DFT results

[r2SCAN meta-GGA] pyrochlore Y2Hf2O7 (space group Fd-3m): magnetic moment = 0.00 μB/atom
[r2SCAN meta-GGA] HfTa3Ni3Al5 (space group Cm) (remark: the magnetic order is undecided): magnetic moment = 0.16 μB/atom
[r2SCAN meta-GGA] TaPtBe (space group Pnma): magnetic moment = 0.00 μB/atom
[r2SCAN meta-GGA] Hf2IrZn (space group Fm-3m): magnetic moment = 0.00 μB/atom
[r2SCAN meta-GGA] Ca4BiSb3 (space group P3m1): magnetic moment = 0.00 μB/atom
[r2SCAN meta-GGA] tantalum monoboride (space group P63/mmc): magnetic moment = 0.00 μB/atom
[r2SCAN meta-GGA] Sr2BeSi2O7 (space group P42/mnm): magnetic moment = 0.00 μB/atom
[r2SCAN meta-GGA] CoNi (space group Pmma): magnetic moment = 1.32 μB/atom [experiment: CoNi (alloy, Fm-3m): saturation moment per atom 1.235 μB (magnetic induction)]
[r2SCAN meta-GGA] Hf3Ti3BeGe2 (space group P-62m): magnetic moment = 0.00 μB/atom
[r2SCAN meta-GGA] niobium phosphide (space group I41md): magnetic moment = 0.00 μB/atom
[r2SCAN meta-GGA] TiVW2 (space group Fm-3m): magnetic moment = 0.00 μB/atom
[r2SCAN+rVV10] Sc4Bi3Te (space group Cmmm): magnetic moment = 0.00 μB/atom
[r2SCAN meta-GGA] Mg2ZnSeS2 (space group Cmc21): magnetic moment = 0.00 μB/atom
[r2SCAN meta-GGA] rhombohedral perovskite lanthanum aluminate: magnetic moment = 0.00 μB/atom
[r2SCAN meta-GGA] Re2Si (space group P-62m): magnetic moment = 0.00 μB/atom
[r2SCAN meta-GGA] W3ReC4 (space group P-6m2): magnetic moment = 0.00 μB/atom